Calculated properties

[HSE06+D3] InGeSe₃ [#162]: atomic volume = 24 Å³ per atom
[HSE06] Sr₂Cu₂ThS₅ [#12]: magnetic moment = 0.0 μ_B/atom
[r2SCAN] YSc₂Te [#62] (remark: the magnetic order is undecided): magnetic moment = 0.1 μ_B/atom
[r²SCAN+U+rVV10] LiNi₃O₄ [#12]: crystal density = 5.87 g/cm^3, energy relative to competing phases = 10 meV atom⁻¹
[HSE06] MgCl2 [Im-3m]: calculated band gap = 3.6 eV; vs expt.: MgCl2 (R-3m): band gap 7.5 eV (estimated from Cl K X-ray emission and absorption spectra)
[r2SCAN] Sc₂GaS [#63]: calculated band gap = 0.0 eV
[r2SCAN] Hf₂Mn₃Ge(0001) surface [#194]: E_surf = 2.4 J/m²
[G0W0@r²SCAN, before the exciton] BaZn2O3 [Cmc21]: calculated G0W0 band gap without excitonic effects = 3.98 eV
[r2SCAN] Mo₂CuAl₅(001) surface [#123]: E_surf = 2.1 J/m²
[r2SCAN] HoNiSi [#62], neutral Ni vacancy (VNi) (remark: 4f moments left out): change in total cell magnetization due to one vacancy = 0.00 Bohr magnetons
[r2SCAN] LaMg₂ [#194], interstitial H (Hᵢ): difference in total cell magnetic moment (with minus without one interstitial H atom) = 0.00 Bohr magnetons
[r²SCAN+rVV10] Li₂HfTeO₆ [#146]: E_form = -2.4 eV/atom
[r2SCAN] In₂AlP₃ [#119]: shear modulus = 39 GPa, Young's modulus = 100 GPa
[the study of adsorption in BEEF-vdW (on RPBE's structures)] ordered Hf₀.₂₅Zr₀.₇₅(112̄0) surface [#191], slab: large: Bayesian error estimate σ for the adsorption energy of hydrogen (BEEF-vdW) = 0.07 eV
[r²SCAN+rVV10] AgCu₂AsSe₄(112) surface [#121]: E_surf = 0.5 J/m²
[r2SCAN] BaAg3Cd2 [P6/mmm], (11-20) surface: E_surf = 0.7 J/m²
[r²SCAN+rVV10] Cs₂GeTe₄ [#62]: E_form = -0.7 eV/atom
[r²SCAN+rVV10] K₂WO₄(201̄) surface [#12]: E_surf = 0.3 J/m²
[r²SCAN0] Mg₈Sc₁₅GaO₃₂ [#166]: crystal density = 3.68 g/cm^3, energy relative to competing phases = 55 meV atom⁻¹
[r²SCAN+rVV10] TlLa5Se8 [I-4]: crystal density = 6.67 g/cm^3, energy relative to competing phases = -8 meV atom⁻¹, cohesive energy = 5.37 eV/atom; vs expt.: TlLa5Se8 (Th3P4 type, I-43d): density 6.64 g/cm³ (X-ray)
[r2SCAN] KZn4Sb3O12 [R3]: shear modulus = 52 GPa, Young's modulus = 138 GPa
[r2SCAN] Zr₂Fe₃Ir [#166]: magnetic moment = 1.1 μ_B/atom
[r2SCAN] FeNi₂B [#62]: crystal density = 8.02 g/cm^3, energy relative to competing phases = 37 meV atom⁻¹, cohesive energy = 5.24 eV/atom, density of states at the Fermi energy = 0.53 per eV per atom
[r²SCAN+rVV10] ScNb₂B₆ [#191]: E_form = -0.9 eV/atom